First-principles data

compound; space group; case; expt.; method; remark; result
Rh2CdIn3 intermetallic; Fmmm; -; -; r2SCAN meta-GGA; -; average volume per atom 21.0 Å³/atom
Ca2SF2; P-3m1; -; -; GGA-PBEsol; -; static k value 9.4
Sr4N2Se; Cmcm; -; -; GGA-PBEsol; -; ΔE_f -1.02 eV per atom
anti-CdI2-type dititanium oxide; -; -; -; SevenNet-l3i5 (machine-learned potential); -; average volume per atom 12.3 Å³/atom
In2Ga2AsSbP2; Pm; under an applied pressure of 0.5 GPa; -; r2SCAN meta-GGA; without LO-TO splitting; highest-frequency Γ mode without LO–TO splitting 358 cm-1
uranium nitride bromide; P4/nmm; -; -; r2SCAN meta-GGA; -; magnetization M 0.67 μB per atom
BaCa3ZnAg intermetallic; Imm2; -; -; GGA-PBEsol; -; "density of states N(E) averaged over approximately E_F ± 0.4 eV 0.871 states/eV per atom; Hill-averaged shear modulus G_H 13.85 GPa; E_Hill 34.87 GPa; highest Γ-point phonon frequency of the simulation cell 181.3 cm-1; mixing energy relative to BaCa3Zn2 and BaCa3Ag2 in the P4mm structure 4.788 meV per atom; Hill-averaged Poisson ratio 0.259"
strontium manganese iridium arsenide SrMnIrAs2; F222; -; -; GGA-PBEsol; -; bulk elastic modulus 85 GPa
TiTaWRu; P4mm; -; -; GGA-PBEsol; -; average volume per atom 15.4 Å³/atom
SrHOBr; P63mc; -; -; HSEsol+SOC; -; calculated band gap 5.54 eV
Cs2NaAlBr3F3; Fmm2; -; -; vdW-DF-cx; doubtful: it includes the strain energy of another functional's geometry; mixing energy relative to Cs2NaAlF6 and Cs2NaAlBr6 in the Fm-3m structure 50.65 meV per atom
cubic boron phosphide; -; +1% axial strain in the [110] direction; BP (F-43m): smallest direct gap 4.25 eV (film, photo- and electroreflectance); GFN1-xTB (tight binding); -; calculated E_g^dir 3.053 eV